DFT results

AgGa (R-3m) by DFT (LDA) → volume per atom 16.2 A^3/atom; vs expt.: AgGa (Pm-3m): volume 15.94 Å³/atom (diffraction)
CsCl-type VRu, biaxially strained by -1% in the (111) plane by rSCAN → volume per atom 13.2 A^3/atom; vs expt.: unstrained VRu (Pm-3m): volume 13.50 Å³/atom (diffraction)
Zn3S2Te (I-4m2) by Stillinger-Weber (force field) → volume per atom 22.8 A^3/atom
BaSrCdSb2 (Cmc2_1) by HISS → volume per atom 35.6 A^3/atom
W2O2ClF5 (C2/m) by rVV10 → volume per atom 14.4 A^3/atom
marcasite FeS2 (Pnnm), at a pressure of 4 GPa by DFT-PBEsol → volume per atom 12.7 A^3/atom; vs expt.: FeS2 (Pnnm) at ambient pressure: volume 13.61 Å³/atom (diffraction)
SnGe3Si6 (R3m), +2.4% biaxial strain in the (0001) plane by hybrid DFT (HSE06) → volume per atom 23.1 A^3/atom
LuLiO2 (P63/mmc) by hybrid DFT (HSE06) → volume per atom 14.3 A^3/atom
HfTiHg (P4/nmm) by optB88-vdW → volume per atom 20.2 A^3/atom
ordered Zr0.5Hf0.5C (R3m) by DFT (r2SCAN) → volume per atom 16.2 A^3/atom
HfVZnGa (F222) by PET-OMat-S (machine-learned potential) → volume per atom 16.0 A^3/atom
Rb2TlInO4 (P2/m), biaxially strained by +2% in the (010) plane by MACE-MPA-0 (machine-learned potential) → volume per atom 17.3 A^3/atom
Hg2ZnSe3 (P3m1), at a pressure of 4 GPa by DFT (r2SCAN) → volume per atom 25.5 A^3/atom
W5Ru (Cmmm) by DFT-PBEsol → volume per atom 15.4 A^3/atom
CaOF (C2/m) by DFT-PBEsol → volume per atom 12.9 A^3/atom
In4P2BiSb (P3m1) by SOGGA → volume per atom 30.1 A^3/atom
K2ScCl5 (P4/mmm) by DFT (r2SCAN) → volume per atom 31.2 A^3/atom
Ta2W2Ti (I4mm) by r2SCAN+rVV10 → volume per atom 16.7 A^3/atom
Pb4CdSTe4 (R3m) by DFT (LDA) → volume per atom 29.3 A^3/atom
Ba2CaS3 (P-3m1) by DFT (LDA) → volume per atom 27.8 A^3/atom
Ta5Si (R-3m) by MACE-MPA-0 (machine-learned potential) → volume per atom 17.7 A^3/atom
Ti4Al3 (I4/mmm) by PET-OMat-S (machine-learned potential) → volume per atom 16.7 A^3/atom
ordered In0.5Ga0.5As0.5P0.5 (I2_12_12_1) by DFT (r2SCAN) → volume per atom 24.1 A^3/atom
CoAu5 (Cmmm) by SevenNet-l3i5 (machine-learned potential) (remark: not the ground state; doubtful: it relaxed to a cell whose proportions differ from the given one's by over 8%) → volume per atom 16.8 A^3/atom
TaTi2AlB8 (P6/mmm) by AM05 → volume per atom 8.6 A^3/atom
ordered Ga0.6Al0.4N (I-4m2) by PET-OMAD-S (machine-learned potential) → volume per atom 11.0 A^3/atom
TiAgCl6 (P-1) by SevenNet-l3i5 (machine-learned potential) → volume per atom 27.9 A^3/atom
ZnO (R3m) by DFT (r2SCAN) → volume per atom 11.8 A^3/atom; vs expt.: ZnO (P63mc): volume 11.90 Å³/atom (293 K, diffraction)
KYSSe (R3m) by TPSS → volume per atom 27.8 A^3/atom
ordered SrS0.5Se0.5 (P4/mmm), biaxially strained by -0.75% in the (110) plane by DFT-PBEsol → volume per atom 27.8 A^3/atom
NaAgPtH6 (P312) by M06-SX → volume per atom 11.5 A^3/atom
In3Ga2P2Sb3 (R3m) by hybrid DFT (HSE06) → volume per atom 28.9 A^3/atom